Computed values

r2SCAN0 run on gamma-cuprous bromide in #216 finished: zone-center transverse-optic mode frequency ωTO = 133 cm⁻¹ [measured: zone-centre TO phonon = 133 cm⁻¹ (zincblende, single crystal, Raman scattering)]
optB86b-vdW run on lanthanum orthoferrite perovskite in #62 finished: calculated bandgap = 0.0 eV
rev-vdW-DF2 run on β-CdTeO3 in Pnma finished: a-axis length = 7.436 Å, cell length b = 14.535 Å, cell length c = 11.111 Å [measured: a = 7.458, b = 14.522, c = 11.046 Å (293 K, diffraction, on the paper's own axes)]
vdW-DF-cx run on rutile-type magnesium hydride finished: V/N = 10 A^3/atom [measured: volume = 10.27 Å³/atom (diffraction)]
revTPSS run on c-boron nitride finished: elastic stiffness coefficient c33 = 781 GPa, elastic stiffness coefficient c44 = 449 GPa, elastic stiffness coefficient c66 = 449 GPa [measured: C44 = 480 GPa (cubic)]
LAK run on Ba3InS4Cl in I4/mcm finished: a-axis length = 8.489 Å, cell length c = 14.640 Å [measured: a = 8.361, c = 14.381 Å (296 K, diffraction)]
HSE06+D3 run on alpha-MnMoO4 in C2/m (remark: D3 may have made this false) finished: Mn spin magnetic moment ms = 4.16 μB
DD-RSH-CAM with spin-orbit coupling run on cubic spinel germanium(IV) nitride, based on the r2SCAN crystal structure finished: calculated lowest direct bandgap = 3.86 eV
RPBE run on AlSb (aluminum antimonide) finished: compressional wave velocity vp = 4.60 km/s, transverse sound velocity = 2.69 km/s, Debye temperature = 281 K [measured: longitudinal speed of sound = 4.85 km/s (298 K), transverse speed of sound = 2.84 km/s, Debye temperature = 292 K]
r2SCANh run on grossite (CA2) finished: a-axis length = 12.833 Å, cell length b = 8.858 Å, cell length c = 5.439 Å, beta = 106.57 ° [measured: a = 12.894, b = 8.89, c = 5.449 Å (powder, X-ray diffraction, on the paper's own axes)]
SCAN run on B2 ScRu in #221 finished: formation energy per atom = -0.6 eV atom⁻¹ [measured: formation enthalpy = -0.4612 eV/atom (powder, direct synthesis calorimetry)]
vdW-DF-cx run on lorandite (TlAsS2) finished: calculated bandgap = 1.4 eV [measured: band gap = 1.8 eV (lorandite)]
r²SCAN run on NaCl-type ytterbium monoselenide finished: bulk elastic modulus = 58 GPa [measured: bulk modulus = 61 GPa (298 K)]
HSE run on B6O in R-3m finished: formation energy per atom = -0.7 eV atom⁻¹
r²SCAN run on monoclinic LiV3O8 (lithium trivanadate) in #11 (remark: the highest polar mode's) finished: zone-center transverse-optic mode frequency ωTO = 1049 cm⁻¹
SCAN run on InN (indium(III) nitride) finished: bulk elastic modulus = 140 GPa [measured: bulk modulus = 140 GPa (wurtzite, X-ray)]
GGA-PBEsol run on D03 Fe3Ga finished: total magnetic moment per atom = 1.5 μ_B/atom
GGA-PBEsol run on alpha-strontium metatantalate finished: calculated lowest direct bandgap = 3.34 eV [measured: band gap = 4.4 eV (orthorhombic)]
GGA-PBE run on α-Bi2O2(SeO3) in Aem2 (remark: of the electrons alone, at long wavelengths) finished: refractive index (RI) = 2.23, optical anisotropy Δn = 0.165
PBE0 run on delafossite palladium cobaltate in #166 finished: V/N = 10 A^3/atom
RPBE run on orthorhombic BaHo2ZnO5 in #62 finished: a-axis length = 12.489 Å, cell length b = 5.781 Å, cell length c = 7.195 Å [measured: a = 12.348, b = 5.715, c = 7.074 Å (diffraction, on the paper's own axes)]
HSEsol run on tetragonal Na3WO4Cl in #129 finished: a-axis length = 7.444 Å, cell length c = 5.296 Å [measured: a = 7.518, c = 5.36 Å (293 K, diffraction)]
GGA-PBE run on rock-salt BaO in Fm-3m finished: ω_max(Γ) with LO-TO splitting = 383 cm⁻¹, LO phonon frequency at Γ = 383 cm⁻¹ [measured: zone-centre LO phonon = 425 cm⁻¹ (cubic)]
MACE-MPA-0 (a learned potential that was trained on PBE), at its own relaxed structure and not DFT's run on L12-ordered Mn3Ir finished: formation energy per atom = -0.1 eV atom⁻¹